Computed values

Calculations on In4O9Sr3 in No. 155 with PBEsol (remark: doubtful) yield a hole effective mass (harmonic mean over directions) of 2.046 mₑ. Calculations on MgNa2S4Si in No. 121 with TASK yield a hole effective mass (harmonic mean over directions) of 1.023 mₑ. With r²SCAN+D3(BJ), we obtain for Br3ClV in No. 31 (under 1.5 GPa) an a-axis lattice constant of 7.385 Å, a lattice parameter b of 6.336 Å, a unit cell dimension c of 6.099 Å, a crystal density of 3.795 g/cm3, a mean distance to the closest neighbouring atom of 2.217 Å and a shortest bond length from Cl to its first coordination sphere of 2.134 Å. With LDA, we obtain for CuGe2S3 in No. 164 a lowest q = 0 optical phonon frequency ν_opt (minus sign if imaginary) of 98.67 cm^-1. Calculations on C2H6N10S2 in No. 2 (under 6 GPa) with PET-OMat-S+D3(BJ) (machine-learned potential) (remark: without LO-TO splitting) yield a top zone-centre optical mode of 3034 cm^-1. Calculations on B3Fe2Os in No. 155 with LDA (remark: doubtful: it includes the strain energy of another functional's geometry) yield a formation energy per atom of -0.27 eV/atom. With r²SCAN, we obtain for Cd6FNSiSn in No. 216 a formation energy per atom of 0.14 eV/atom. With HLE17, we obtain for CoIrMgSn in No. 216 a magnetic moment of 0.26 μ_B/atom. In the lab, BiO2 (P21/m) shows a volume of 23.80 Å³/atom (298 K, diffraction). With PBEsol, we obtain for BiO2 in No. 136 (Imma symmetry before relaxation) a mean atomic volume of 15.4 Å^3/atom. With PET-OMat-S (machine-learned potential), we obtain for Br2Cl4SeTl2 in No. 139 (under biaxial strain of -3% in the (001) plane) an energy difference ΔE with respect to the unstrained lattice of 4.010 meV atom⁻¹ and a ⟨σ_∥⟩ (tension positive) of -0.764 GPa. When unstrained BaSi2 (phase not stated) is measured, the band gap is 1.3 eV (indirect, approximate). Calculations on trigonal BaSi2 (-0.8% [11-20] uniaxial strain) with PBEsol yield a calculated band gap of 0.00 eV. With rMS-RPBEl, we obtain for InNiPdSn in No. 99 (remark: doubtful: it includes the strain energy of another functional's geometry) a formation energy per atom of -0.23 eV/atom. With MS2, we obtain for rock-salt AsY a calculated band gap of 0.00 eV. In experiments on unstrained AgIn2 (I4/mcm), the volume is 22.17 Å³/atom (diffraction). With PBEsol, we obtain for φ-AgIn2 in I4/mcm (+0.75% uniaxial strain along [001]) a mean atomic volume of 21.7 Å^3/atom. With rVV10, we obtain for C14H14N4O4 in P-1 (+4.5% biaxial strain in the (100) plane) an energy difference ΔE with respect to the unstrained lattice of 1.206 meV atom⁻¹ and a ⟨σ_∥⟩ (tension positive) of 0.374 GPa. With SOGGA11, we obtain for Cu2GaMnSe4 in No. 40 (remark: not the ground state) a magnetic moment of 0.54 μ_B/atom.